DFT results

| crystal | space group | experiment | theory | result |
|---|---|---|---|---|
| zirconium diselenide | P3̄m1 | - | PBE+D3(BJ) | volume per atom 24 Å3/atom |
| TiNbRu₂ | Fm3̄m | - | r2SCAN | average band velocity magnitude at EF 3.524 10⁵ m/s; Voigt–Reuss–Hill shear modulus 79.05 GPa; VRH Young's modulus 213.8 GPa; elastic constant C11 334.5 GPa; elastic constant C12 195.0 GPa; elastic constant C44 85.93 GPa |
| FeCoNi | I4mm | FeCoNi (alloy, Fm-3m): shear modulus = 65 GPa (isotropic average from single-crystal sound velocities), Young's modulus = 174 GPa (isotropic average from single-crystal sound velocities) | EAM (force field) | Voigt–Reuss–Hill shear modulus 56.44 GPa; VRH Young's modulus 151.0 GPa; elastic constant C11 264.9 GPa; elastic constant C12 60.51 GPa; elastic constant C13 143.2 GPa; elastic constant C33 174.1 GPa |
| ScTaBi₂Cl₂ | P2/m | - | PBE+D3(BJ) | average DOS within approximately ±0.2 eV of the Fermi level 0.504 states/eV per atom |